r2SCAN run on CuAg2Mg, (100) film, approximately 10 Å in thickness, {110}-oriented in the parent tetragonal frame, gold in place of the outermost silver finished: calculated bandgap energy = 0.0 eV
HSE06 run on Al9Hf2Sc (P4/mmm), neutral missing Al atom (site 4 of 4), pure-element reservoirs, 24-atom supercell (remark: doubtful: it includes the strain energy of another functional's geometry) finished: defect formation energy = 1.3 eV
r²SCAN+rVV10 run on D011 nickel trialuminide finished: electronic density of states near the Fermi level (within about 0.4 eV) = 0.266 states/eV per atom
PBEsol run on AlIn6As5Sb2 (P1), neutral antisite In on the Sb sublattice (next to 1 Al and 3 In), pure-element reservoirs, 28-atom supercell finished: defect formation energy = 1.5 eV
r²SCAN+rVV10 run on ordered In0.25Ga0.75P (Amm2), Mg at the In position, substituted fraction x = 1/4 finished: energy of substitution = 0.3 eV
HISS run on Np3YSb4 (Pm-3m) (remark: doubtful: it includes the strain energy of another functional's geometry) finished: ΔE_mix vs. Fm-3m NpSb and Fm-3m YSb = -330.4 meV per atom
HSE06 run on ZnCdSSe (Pmm2), neutral missing S atom (site 1 of 3), 24-atom simulation cell finished: calculated widest gap in the density of states around EF = 1.910 eV, calculated energy separation between the highest filled and lowest empty states = 1.910 eV [lab value: Cd0.5Zn0.5S0.5Se0.5 (wurtzite, P63mc): band gap 2.45 eV (film, 300 K, optical transmission)]
LDA run on Zn2MgSrGe2 (P-3m1), (11-20)-oriented surface, 4.3 Å slab finished: electron work function = 3.8 eV